DFT results

crystal  symmetry  system  method  theoretical band gap [eV]  experiment
germanium dioxide  P4₁2₁2  at p = 4 GPa  DFT (PBE)  3.1  GeO2 (rutile, P42/mnm) at ambient pressure: band gap 4.68 eV (10 K, optical absorption)
ZrO2  Pca21  +2.4% uniaxial strain along [100]  HSE06@PBE  5.9  unstrained ZrO2 (phase not stated): band gap 5.8 eV (indirect)
TiIr₂PtSi₄  Pm  -3% uniaxial strain parallel to [010]  DFT (r2SCAN)  0.0  -
BiAs₅Se₂Te₇  -  sheet, lattice fixed to that of BiSb₅Se₂Te₇  hybrid DFT (HSE06)  0.7  -